Calculated properties

cubic tricobalt tetraoxide (Fd-3m, #227); PBEsol; shear modulus (Hill average): 82.28 GPa; Young's modulus (Hill average): 221.2 GPa; largest spin moment on one atom: 2.007 μB; Poisson's ratio (Hill average): 0.344; longitudinal speed of sound in a polycrystal: 7.405 km/s; vs experimental value: shear modulus = 83.7 GPa (polycrystal, 295 K, resonant ultrasound spectroscopy), Young's modulus = 219 GPa (polycrystal, 295 K, resonant ultrasound spectroscopy), ordered moment = 3.26 μB (spinel, for Co, 4.2 K, Co2+ on tetrahedral A sites), Poisson's ratio = 0.308 (polycrystal, 295 K, resonant ultrasound spectroscopy)
trigonal ZnHgTe2 (P3m1, #156); LDA; shear modulus (Hill average): 18.63 GPa; Young's modulus (Hill average): 49.65 GPa; elastic constant C11: 73.59 GPa; elastic constant C12: 38.39 GPa; elastic constant C13: 31.84 GPa; elastic constant C33: 94.41 GPa
3C-silicon carbide; PBEsol; shear modulus (Hill average): 185.3 GPa; Young's modulus (Hill average): 434.6 GPa; elastic constant C11: 388.0 GPa; elastic constant C12: 137.7 GPa; elastic constant C44: 241.1 GPa; vs experimental value: shear modulus = 191 GPa (β), Young's modulus = 450 GPa (polycrystal, CVD, average of commercial grades), C11 = 390 GPa (cubic), C12 = 142 GPa (zinc blende (3C, beta), quoted earlier experiment), C44 = 256 GPa (zinc blende (3C, beta), quoted earlier experiment)
rhombohedral Cd2SeTe (R3m, #160); PET-OMat-S (machine-learned potential); shear modulus (Hill average): 13.94 GPa; Young's modulus (Hill average): 37.39 GPa; elastic constant C11: 62.06 GPa; elastic constant C12: 29.62 GPa; elastic constant C13: 26.01 GPa; elastic constant C33: 66.50 GPa
Ba2PbTi3O9 (P-3m1); MACE-MPA-0+D3(BJ) (machine-learned potential); shear modulus (Hill average): 103.8 GPa; Young's modulus (Hill average): 261.1 GPa; elastic constant C11: 326.0 GPa; elastic constant C12: 111.1 GPa; elastic constant C13: 101.7 GPa; elastic constant C33: 334.8 GPa
TaMo (Pm-3m); SevenNet-0 (machine-learned potential); shear modulus (Hill average): 42.20 GPa; Young's modulus (Hill average): 119.5 GPa; elastic constant C11: 299.3 GPa; elastic constant C12: 203.8 GPa; elastic constant C44: 38.84 GPa; Poisson's ratio (Hill average): 0.415
trigonal GaAl2As2P (P3m1, #156); PBEsol; shear modulus (Hill average): 42.84 GPa; Young's modulus (Hill average): 108.2 GPa; elastic constant C11: 141.7 GPa; elastic constant C12: 48.07 GPa; elastic constant C13: 38.87 GPa
Al2AsSb (R3m), at 2 GPa; PBE; shear modulus (Hill average): 34.41 GPa; Young's modulus (Hill average): 87.52 GPa; elastic constant C11: 115.2 GPa; elastic constant C12: 40.21 GPa; elastic constant C13: 34.90 GPa
InGaTe2 (P-6m2); MACE-MPA-0+D3(BJ) (machine-learned potential); shear modulus (Hill average): 14.90 GPa; Young's modulus (Hill average): 37.49 GPa; elastic constant C11: 57.03 GPa; elastic constant C12: 24.17 GPa; elastic constant C13: 12.00 GPa; elastic constant C33: 34.18 GPa
Co2PtNi2 (R-3m); PET-OMat-S (machine-learned potential); shear modulus (Hill average): 101.1 GPa; Young's modulus (Hill average): 258.3 GPa; elastic constant C11: 367.8 GPa; elastic constant C12: 134.2 GPa; elastic constant C13: 96.78 GPa; elastic constant C33: 356.5 GPa
rhombohedral B2NP (R3m, #160); SevenNet-0 (machine-learned potential); shear modulus (Hill average): 77.80 GPa; Young's modulus (Hill average): 211.4 GPa; elastic constant C11: 379.0 GPa; elastic constant C12: 298.4 GPa; elastic constant C13: 96.68 GPa; elastic constant C33: 504.5 GPa
monoclinic Fe3Pt3PdNi5 (Pm, #6); EAM (force field); shear modulus (Hill average): 51.04 GPa; Young's modulus (Hill average): 139.6 GPa; Poisson's ratio (Hill average): 0.368; longitudinal speed of sound in a polycrystal: 4.311 km/s; transverse speed of sound in a polycrystal: 1.972 km/s; elastic Debye temperature: 287.8 K
trigonal Al7Ge2Si7 (P3m1, #156); MACE-MPA-0 (machine-learned potential); shear modulus (Hill average): 12.42 GPa; Young's modulus (Hill average): 34.75 GPa; elastic constant C11: 59.80 GPa; elastic constant C12: 45.63 GPa; elastic constant C13: 53.46 GPa; elastic constant C33: 132.9 GPa
tetragonal BaCa2PAs (P4mm, #99); PBE; shear modulus (Hill average): 9.28 GPa; Young's modulus (Hill average): 25.07 GPa; elastic constant C11: 53.82 GPa; elastic constant C12: 9.93 GPa; elastic constant C13: 21.09 GPa
InGa2AlS6 (R3); MACE-MPA-0 (machine-learned potential); shear modulus (Hill average): 22.40 GPa; Young's modulus (Hill average): 61.61 GPa; elastic constant C11: 131.5 GPa; elastic constant C12: 77.53 GPa; elastic constant C13: 47.41 GPa; elastic constant C33: 135.7 GPa
orthorhombic MnCoPtNi (Pmmm, #47); MACE-MPA-0 (machine-learned potential); shear modulus (Hill average): 105.4 GPa; Young's modulus (Hill average): 268.6 GPa; Poisson's ratio (Hill average): 0.274; longitudinal speed of sound in a polycrystal: 5.340 km/s; transverse speed of sound in a polycrystal: 2.980 km/s; elastic Debye temperature: 421.7 K